Calculated properties

Ru-Fe compound RuFe8 in I4/mmm, #139 by DFT (PBEsol) (remark: doubtful) -> magnetic moment 0.1 μB/atom
InFe5S8 in C2/m by HSE06 hybrid DFT (remark: doubtful) -> magnetic moment 0.1 μB/atom
stannite-type CuMn2InSe4 in I-42m, #121 by LC-ωPBE -> magnetic moment 0.0 μB/atom
CrF5 in C2/m, on the lattice of MoF5 by DFT-LDA -> magnetic moment 0.2 μB/atom
vanadium tin platinum selenide VSnPtSe6 in Cm, #8, magnetic moments reversed on every other (001) plane by HSE06+D3(BJ) -> magnetic moment 0.0 μB/atom
Sc-Mn-Pd compound ScMnPd6 in P4/mmm, #123 by HSE06 hybrid DFT -> magnetic moment 0.6 μB/atom
nickel lithium phosphide Ni5LiP in P4/mmm, #123 by r2SCAN meta-GGA -> magnetic moment 0.2 μB/atom
HoFe3B2 in P6/mmm by HISS (remark: doubtful: a reported test of magnetic order or of stability may not show what is said of it) -> magnetic moment 1.6 μB/atom
VTiSe3Te in Cm, #8 by HSE06+D3(BJ) -> magnetic moment 0.2 μB/atom
Mn4C3O in R-3m by r2SCAN meta-GGA -> magnetic moment 1.5 μB/atom
wolframite-type nickel molybdate in P2/c, #13, 120-degree spiral spin configuration by DFT (PBEsol) -> magnetic moment 0.0 μB/atom
HfZrMoTiO8 in P222, #16 by sX-LDA -> magnetic moment 0.2 μB/atom
V-Mn-Co-Ni compound VMnCoNi in Pmmm, #47 by mBEEF (remark: doubtful) -> magnetic moment 0.7 μB/atom
Fe2Rh8Zn2SnPb3 in I4/mmm, #139, ε_[001] = +1.6%, uniaxial by DFT (PBEsol) -> magnetic moment 0.5 μB/atom
Sc3Ti3FeBiSb in P-62c by DFT (PBEsol) -> magnetic moment 0.2 μB/atom
Fe-Co-Pt compound FeCo2Pt5 in Amm2, #38 by DFT (PBEsol) -> magnetic moment 1.1 μB/atom
Pt5NiAg4 in P4/mmm by SCAN -> magnetic moment 0.2 μB/atom
manganese aluminum titanium oxide MnAl2TiO6 in R3, #146 by PBEsol+SOC (remark: not the ground state) -> magnetic moment 0.5 μB/atom
C4H12Br4FeP in F-43m, #216, (001) in-plane biaxial strain of +1% by r²SCAN+D3(BJ) -> magnetic moment 0.2 μB/atom
super-tetragonal bismuth ferrite, ε_[100] = +3%, uniaxial by optB88-vdW -> magnetic moment 0.0 μB/atom [experiment: BiFeO3 (perovskite): saturation moment per atom 0.01 μB (in a saturating field, 5 K, weak ferromagnetism of canted antiferromagnet, epitaxial film, SQUID magnetometry)]
manganese selenide Mn2Se3 in R-3, #148 by MGGAC -> magnetic moment 0.0 μB/atom
Ni-Zn compound Ni8Zn in I4/mmm, #139, ε_[110] = -2%, uniaxial by DFT (PBEsol) -> magnetic moment 0.4 μB/atom
manganese iron arsenide Mn2FeAs in F-43m, #216, ε_[111] = +0.5%, uniaxial by r2SCAN meta-GGA (remark: doubtful) -> magnetic moment 0.8 μB/atom
Co7Ni2Cu in P3m1, -2.4% uniaxial strain along [0001] by DFT (PBEsol) -> magnetic moment 1.2 μB/atom
Fe-Al-Sn compound Fe14AlSn in Cmmm, #65, (010) in-plane biaxial strain of -1% by HSE06 hybrid DFT -> magnetic moment 2.4 μB/atom
Heusler TaCo2Al by HSE06 hybrid DFT -> magnetic moment 0.5 μB/atom [experiment: saturation moment per atom 0.375 μB]
Ta-Nb-Co-Al compound TaNb2Co8Al in R3m, #160, magnetic moments reversed on every other (11-20) plane by DFT (PBEsol) (remark: doubtful) -> magnetic moment 0.0 μB/atom
Fe-Co-Pd compound Fe2CoPd in Cmmm, #65, (001) in-plane biaxial strain of +1% by DFT (PBEsol) -> magnetic moment 1.9 μB/atom
GdRu2Si2 in I4/mmm by LDA+U -> magnetic moment 1.4 μB/atom [experiment: saturation moment per atom 1.4 μB (ThCr2Si2-type tetragonal, forced ferromagnetic, single crystal, 5 K, magnetization)]
Ni-Fe compound Ni3Fe in Pmmn, #59, (001) in-plane biaxial strain of -3% by DFT (PBEsol) -> magnetic moment 1.1 μB/atom [experiment: unstrained Ni3Fe (Cu3Au type, Pm-3m): saturation moment per atom 1.2 μB (ordered, approximate)]
cesium rubidium rhodium oxide CsRb2RhO4 in I-4m2, #119 by WC -> magnetic moment 0.2 μB/atom
Co-Ag-Cu compound CoAg4Cu3 in P3m1, #156, (10-10) in-plane biaxial strain of -1.5% by DFT-LDA -> magnetic moment 0.2 μB/atom